{"formula": "TiPBr", "sg": "P3m1, trigonal", "case": "2D sheet, 3-layer stack", "xc": "LDA", "remark": "doubtful", "electron affinity [eV]": 4.38}
{"formula": "GaS", "sg": "R-3m", "case": "sheet, 1 layer", "xc": "vdW-DF", "ionization potential [eV]": 6.10, "experiment": "GaS (P63/mmc): ionisation energy = 6.5 eV"}
{"formula": "Cu2Al3", "case": "(010) film, about 9 Å thick ({331} on the underlying cubic axes)", "xc": "PBEsol", "work function [eV]": 4.17}
{"formula": "In3Ga2Te3Se2", "sg": "C2/m", "xc": "PBE", "lattice constant a [Å]": 13.41, "lattice constant b [Å]": 6.000, "lattice constant c [Å]": 9.502, "β of the conventional cell [°]": 134.6}
{"formula": "antimony triselenide", "sg": "Pnma, orthorhombic", "case": "2D sheet, 2-layer stack", "xc": "PBE+D3(BJ)", "ionization potential [eV]": 4.96, "experiment": "Sb2Se3 (orthorhombic, Pbnm setting, Pnma): ionisation energy = 5.13 eV ((100) face, XPS valence band edge and secondary electron cut-off)"}
{"formula": "Sc5Al3N8", "sg": "C2/m", "case": "neutral Al vacancy (site 2 of 2), 32-atom cell, from the pure elements", "xc": "r²SCAN", "defect formation energy [eV]": 8.51}
{"formula": "Fe7Co", "sg": "Im-3m, cubic", "case": "point defect Ni_Co, substitution level 1/4", "xc": "TPSS", "density of states within about 0.4 eV of the Fermi level [states/eV per atom]": 0.797, "spin polarisation near the Fermi level [%]": 11.58, "net spin moment of the cell [μB]": 71.68, "largest spin moment on one atom [μB]": 2.413}
{"formula": "CdZnSe2", "sg": "R3m", "case": "(11-20) surface, 6.3 Å film", "xc": "rSCAN", "computed band gap [eV]": 2.00, "experiment": "bulk CdZnSe2 (alloy, F-43m): band gap = 2.1 eV (experimental value quoted from Adachi's 2009 compilation)"}